PBEsol run on YScAuAg [F-43m] finished: formation energy per atom = -0.58 eV per atom
LDA run on B19 VPt finished: average volume per atom = 13.5 Å³/atom; vs experiment: VPt (P4/mmm): volume = 14.08 Å³/atom (diffraction)
PBEsol run on AuAg3In2 [Amm2] finished: longitudinal sound velocity v_l (polycrystalline) = 3.334 km/s, polycrystalline transverse sound velocity = 1.318 km/s, Debye temperature Θ_D from the average sound velocity = 168.7 K
HSE06 run on CaSnO3 [Cmcm], uniaxially strained by +2% along [100] finished: computed direct band gap = 4.104 eV
PBEsol run on Ga5AsSb4 [I-4m2] finished: computed bandgap = 0.00 eV; vs experiment: GaAs0.2Sb0.8 (alloy, F-43m): band gap = 0.68 eV (polycrystal, 300 K, optical)
PBEsol run on GaAl2As2Sb [I-4m2] (remark: doubtful) finished: mean clamped-ion dielectric constant = 12.48, long-wavelength refractive index n_∞ averaged over polarisation directions = 3.533
PET-OMAD-S (machine-learned potential) run on Si2GeSn [P-4m2] finished: average volume per atom = 24.0 Å³/atom
LDA run on BaTaP2 [R-3m] finished: average volume per atom = 21.3 Å³/atom
HSE06 run on RuAgZnSn [F-43m], in the unit cell of RuRhZnSn finished: computed bandgap = 0.00 eV
LDA run on YFeO3 [R-3c] (remark: doubtful) finished: formation energy per atom = -2.79 eV per atom
PET-MAD-S 1.6 (machine-learned potential) run on ScPdCuSn [F-43m] (remark: without LO-TO splitting) finished: highest Γ-point phonon frequency = 209 cm⁻¹
r²SCAN run on Pb4Zn2SeTe5 [P3m1] (remark: doubtful: this method may have relaxed the cell to another structure than the given one) finished: formation energy per atom = -0.42 eV per atom